compound & space group & case & measured & method & remark & result \\
\hline
quartz (silicon(IV) oxide) & P3$_{1}$21 & -1% biaxial strain parallel to (0001) & unstrained SiO2 (quartz, P3121): refractive index = 1.555 (average index), size of the birefringence = 0.009 (amethyst quartz); unstrained SiO2 (α-quartz, P3121): electronic permittivity = 2.4 & DFT-PBEsol & - & softest optical mode frequency at q = 0 (negative if unstable) 125.3 1/cm; ε$_{∞}$ (isotropic average) 2.507; directionally averaged long-wavelength refractive index 1.583; signed birefringence (n$_{ε}$ − n$_{ω}$) 0.016 \\
Zr$_{2}$Co$_{2}$AsSb & R3m & - & - & DFT-PBE & without LO-TO splitting & highest Γ-point phonon frequency 255 1/cm \\
Zr$_{2}$PtCu & P4/mmm & - & - & EAM (force field) & - & softest optical mode frequency at q = 0 (negative if unstable) 107.5 1/cm \\
Ge3Si2C3 & Pm & +1.6% biaxial strain in the (100) plane & - & MACE-MPA-0 (machine-learned potential) & - & volume per atom 14 Å^3/atom \\
hcp metallic silver & - & -0.75% biaxial strain parallel to (11$\bar{2}$0) & - & DFT-r2SCAN & doubtful: the k-mesh, or the interpolation on it, may be too coarse & energy relative to the unstrained structure 0.972 meV/atom; mean in-plane stress (negative in compression) -1.189 GPa \\
Al3GaO6 & R3 & - & - & PET-MAD-S 1.6 (machine-learned potential) & - & volume per atom 9 Å^3/atom \\
cubic lead hafnium oxide & Pm$\bar{3}$m & - & PbHfO3 (perovskite, Pbam): band gap = 3.4 eV (optical measurement) & HSEsol & - & calculated minimum vertical band gap 3.452 eV \\
4H-carborundum & P6$_{3}$mc & P = 5 GPa & SiC (4H, P63mc) at ambient pressure: a = 3.074, c = 10.061 Å, density = 3.22 g/cm³ (298 K, from lattice parameters) & DFT-PBEsol & - & lattice constant a 3.054 Å; unit-cell parameter c 9.996 Å; crystal density 3.298 g cm⁻³; average nearest-neighbor distance 1.870 Å; shortest Si–neighbor distance in the first coordination shell 1.869 Å; longest Si bond length in the first coordination shell 1.879 Å \\
spherocobaltite (cobaltous carbonate) & - & - & - & LAK & doubtful & directionally averaged hole effective mass (harmonic mean) 4.462 m0 \\
tetragonal NbHfSr$_2$O$_6$ & P4/mmm & at 6 GPa & - & DFT-PBEsol & - & volume per atom 13 Å^3/atom \\
HfSnO$_{4}$ & P$\bar{3}$m1 & (0001) biaxial strain, ε$_{∥}$ = +2%, ε$_{⊥}$ = 0 & - & DFT (LDA) & - & energy relative to the unstrained structure 13.91 meV/atom; mean in-plane stress (negative in compression) 8.302 GPa \\
GaAl6SbAs6 & Imm2 & - & - & PET-OMAD-S+D3(BJ) (machine-learned potential) & - & bulk modulus 69 GPa \\